{"compound": "LaCsS2O8", "space_group": "P-3m1", "method": "HSE06", "volume per atom [Å^3/atom]": 20.2, "observed": "LaCsS2O8 (P21/c): volume = 15.53 Å³/atom (diffraction)"}
{"compound": "AlPt2Ti2Sb", "space_group": "I-42d", "method": "PET-OMat-S (machine-learned potential)", "volume per atom [Å^3/atom]": 19.1}
{"compound": "ZnAl2O4 spinel", "space_group": "Fd-3m", "system": "-2.25% uniaxial strain along [110]", "method": "r2SCAN", "volume per atom [Å^3/atom]": 9.3, "observed": "unstrained ZnAl2O4 (Fd-3m): volume = 9.46 Å³/atom (diffraction)"}
{"compound": "ordered BaGaTa0.5Nb0.5O5", "space_group": "P-1", "method": "r2SCAN", "volume per atom [Å^3/atom]": 14.3}
{"compound": "NiAs-type SnIr", "system": "+0.5% isotropic strain within the (11-20) plane", "method": "SOGGA", "volume per atom [Å^3/atom]": 19.1, "observed": "unstrained SnIr (P63/mmc): volume = 19.05 Å³/atom (diffraction)"}
{"compound": "potassium hydrosulfide", "space_group": "P2_1/m", "method": "SevenNet-l3i5 (machine-learned potential)", "volume per atom [Å^3/atom]": 24.1}
{"compound": "NiCrBaAs2", "space_group": "I-4m2", "system": "under 4 GPa", "method": "optPBE-vdW", "volume per atom [Å^3/atom]": 20.1}
{"compound": "GaYCO", "space_group": "R-3m", "system": "uniaxial strain ∥ [1-100]: -4.5%", "method": "r2SCAN", "volume per atom [Å^3/atom]": 13.3}